DFT results

| Compound | Space group | System | measured | Functional | Remark | Result |
|---|---|---|---|---|---|---|
| beta-cristobalite SiO2 | I-42d | (110) surface, 7.1 Å film | SiO2 (amorphous): ionisation energy = 9.4 eV | revPBE+D3(BJ) | - | ionization potential (IP) 8.0 eV |
| L21 LaCu2In | - | - | volume = 20.14 Å³/atom (diffraction) | SevenNet-l3i5 (machine-learned potential) | - | volume per atom 20 Å3/atom |
| InGaSeTe | P3m1 | P substituting for Te (next to 3 In), 12.5% P | - | PBE+D3(BJ) | - | length of lattice vector a 4.024 Å; unit-cell edge length c 16.66 Å; average nearest-neighbor distance at the 3-coordinate dopant site 2.518 Å; volume change per atom -1.791 % |
| Mn1 S2 Zn1 | #123 | - | - | LDA | - | calculated VBM–CBM gap 0.0 eV |
| trigonal Se | - | point defect Bi_Se, 1-in-27 doping, with +1.6% equibiaxial strain parallel to (0001) | - | PBEsol | - | length of lattice vector a 4.123 Å; unit-cell edge length c 5.121 Å; average nearest-neighbor distance at the 2-coordinate dopant site 2.750 Å; volume change per atom 0.991 % |
| SiGeC2 | Cm | - | - | PBEsol | - | mean bond length at the Si site for 4-fold coordination 1.889 Å; mean bond length at the Ge site for 4-fold coordination 1.975 Å |
| beta-Sn-type InSb | - | - | - | PBE | - | DOS at the Fermi level 0.426 states/eV per atom; mean carrier speed at the Fermi energy 11.51 10⁵ m/s |
| Hf1 O6 Sn1 Sr2 | #87 | (100) surface plane, 8.7 Å slab | - | PBE | - | nearest-neighbor distance averaged over all atoms 2.123 Å; geometric slab thickness excluding atomic radii 7.879 Å; smallest interatomic separation 1.935 Å |
| TiTaSiGe | Pmn21 | (100) surface, 7.0 Å film | - | revPBE | doubtful: it includes the strain energy of another functional's geometry | surface energy per unit area 1.5 J/m² |
| C1 N2 Nb2 Zr1 | #139 | - | - | MACE-MPA-0 (machine-learned potential) | - | min. optical phonon freq. at Γ (imag. as negative) 70.94 cm-1 |
| ordered InGa0.5Al0.5O3 | #146 | - | - | SevenNet-0 (machine-learned potential) | - | polycrystalline shear modulus in the Voigt-Reuss-Hill approximation 67.85 GPa; polycrystalline Young's modulus (Hill) 177.8 GPa; elastic constant C11 296.9 GPa; elastic constant C12 140.1 GPa; elastic constant C13 89.18 GPa; elastic constant C33 211.3 GPa |
| Bi2Te2Se | R-3m | sheet, 1 layer | Bi2Te2Se (R-3m): band gap = 0.3 eV (n-type) | MS2 | - | calculated minimum direct band gap 1.305 eV |
| ordered BaFe2S1.5Se1.5 | #38 | - | - | PBEsol | doubtful | length of lattice vector a 5.206 Å; b-axis lattice constant 8.755 Å; unit-cell edge length c 10.62 Å |
| Y3Au2 | P4/mbm | - | - | PBEsol | - | electronic density of states near the Fermi level (within about 0.2 eV) 1.234 states/eV per atom |
| Al3 Ru1 Sc4 | #229 | - | - | PBE | doubtful | electronic density of states near the Fermi level (within about 0.4 eV) 0.456 states/eV per atom |
| C3 Nb1 Ta2 | #71 | (010) surface plane, 9.0 Å slab | - | PBE+rVV10L | doubtful: it includes the strain energy of another functional's geometry | surface energy per unit area 1.9 J/m² |
| rock salt SrTe | - | (110) surface plane, 18.7 Å slab | bulk SrTe (Fm-3m): smallest direct gap = 3.6 eV (optical spectroscopy) | HSE06+D3(BJ) | - | calculated minimum direct band gap 2.202 eV |
| In2NSb | R3m | (11-20) surface, 3.9 Å film | - | PBE | doubtful: it includes the strain energy of another functional's geometry | surface energy per unit area 0.1 J/m² |
| ordered BiSbSe1.5Te1.5 | - | 2D sheet | - | PBEsol | doubtful | electron affinity (EA) 4.8 eV |
| ordered In0.25Ga0.75Se | #8 | 2D sheet, 2-layer stack | - | r2SCAN+D3(BJ) | doubtful | ionization potential (IP) 5.9 eV |
| ordered Sr0.5Ca0.5Zn2P2 | #12 | (010) surface plane, 4.0 Å slab | - | PW91 | - | electron affinity (EA) 2.2 eV |
| AlIn5As6 | Cm | (010) surface, 12.8 Å film | - | PBE | - | ionization potential (IP) 4.8 eV |
| ordered Al2Hf0.5Ti0.5O5 | #38 | point defect N_O (next to 2 Al and 2 Hf), 10% N-doped | - | WC | - | calculated largest gap near EF 2.121 eV; calculated occupied-unoccupied gap 0.000 eV |
| Al4NPAs2 | Cm | Sb substituting for P, 1 in 4 | - | HSE06 | doubtful: the step to a band edge, which was taken from another method's bands, may not hold here | calculated occupied-unoccupied gap 0.000 eV |